Calculated properties

[r2SCAN] orthorhombic gold copper aluminum telluride Au2CuAlTe4 (Aem2, No. 39), under 1.5 GPa: volume = 28 Å³ per atom
[GFN1-xTB (tight binding)] trigonal Ga3BAs4 (P3m1, No. 156): volume = 21 Å³ per atom
[BEEF-vdW] tetragonal manganese rhodium germanide MnRh2Ge4 (P4/mmm, No. 123): volume = 15 Å³ per atom
[r²SCAN+rVV10] C6H6N2O2S (P-1): volume = 10 Å³ per atom [measured: volume 10.93 Å³/atom (293 K, diffraction)]
[PET-OMat-S (machine-learned potential)] trigonal strontium iron selenide SrFe2Se6 (P-31m, No. 162), under 1.5 GPa: volume = 22 Å³ per atom
[r²SCAN+D3(BJ)] rhombohedral SbN9 (R-3, No. 148), under 2 GPa: volume = 13 Å³ per atom
[PET-OMat-S (machine-learned potential)] tetragonal intermetallic Nb5Mn4Ru (P4/mmm, No. 123), ε_biax = +3% in the (001) plane: volume = 15 Å³ per atom
[r²SCAN+rVV10] Tl4SSe (C2/m), -0.8% biaxial strain in the (010) plane: volume = 30 Å³ per atom
[SevenNet-l3i5 (machine-learned potential)] tetragonal lanthanum iridium platinum silicide LaIrPtSi2 (P4/nmm, No. 129): volume = 18 Å³ per atom
[PET-OMat-S (machine-learned potential)] MnPd3PtNi3 (P-4m2): volume = 14 Å³ per atom
[PBEsol] FeCoPtMn5 (Pmm2) (remark: doubtful): volume = 11 Å³ per atom
[PBE0] InN (indium nitride): volume = 15 Å³ per atom [measured: volume 15.39 Å³/atom (diffraction)]
[PET-OMat-S (machine-learned potential)] trigonal ZrMoSi2C4 (P3m1, No. 156): volume = 13 Å³ per atom
[r2SCAN] Ta4AlGa (Cmmm): volume = 17 Å³ per atom
[r2SCAN] tetragonal LaRhPdSbAs (P4/nmm, No. 129), ε_biax = -3% in the (001) plane: volume = 20 Å³ per atom
[rVV10] orthorhombic cadmium tin oxide CdSnO2 (Pmm2, No. 25), under 8 GPa: volume = 16 Å³ per atom
[PET-MAD-S 1.6 (machine-learned potential)] monoclinic barium lanthanum aluminum sulfide BaLaAlS4 (P2_1/m, No. 11): volume = 26 Å³ per atom
[r2SCAN] trigonal Cd3Hg5S7Se (P3m1, No. 156): volume = 26 Å³ per atom
[r2SCAN] monoclinic Sn2C7Si (Cm, No. 8): volume = 10 Å³ per atom
[LDA] tetragonal BaGaSiF (P4/nmm, No. 129): volume = 20 Å³ per atom
[LDA] rhombohedral barium gallium lead oxide BaGa2PbO6 (R-3, No. 148): volume = 15 Å³ per atom
[rev-vdW-DF2] Sn2TeSe6 (P-31m): volume = 27 Å³ per atom
[r2SCAN] trigonal Ge4Si5C3 (P3m1, No. 156), ε_biax = -0.8% in the (0001) plane: volume = 16 Å³ per atom
[HSE06] hexagonal zirconium sulfide Zr2S (P6_3/mmc, No. 194), under 2.5 GPa: volume = 20 Å³ per atom
[PET-OMat-S (machine-learned potential)] monoclinic Ga4Al4AsPSb6 (Cm, No. 8): volume = 28 Å³ per atom
[GAM] trigonal Ga2Sb4N3P3 (P3m1, No. 156): volume = 22 Å³ per atom
[MACE-MPA-0 (machine-learned potential)] monoclinic hafnium zirconium titanium nitride HfZrTiN2 (Cm, No. 8): volume = 13 Å³ per atom
[PET-MAD-S 1.6 (machine-learned potential)] rhombohedral intermetallic ScZr2Rh4Zn (R-3m, No. 166): volume = 16 Å³ per atom
[HSE06] monoclinic Ti3Si5Ge (C2, No. 5), -1.5% uniaxial deformation along [100]: volume = 14 Å³ per atom
[PBEsol] tetragonal intermetallic Pt8Sn (I4/mmm, No. 139), ε_biax = -0.8% in the (110) plane: volume = 15 Å³ per atom
[rev-vdW-DF2] SbInPAs (R3m), at 4 GPa: volume = 28 Å³ per atom
[MACE-MPA-0 (machine-learned potential)] tetragonal NiSiP2 (P-4m2, No. 115), ε_biax = -1% in the (001) plane: volume = 17 Å³ per atom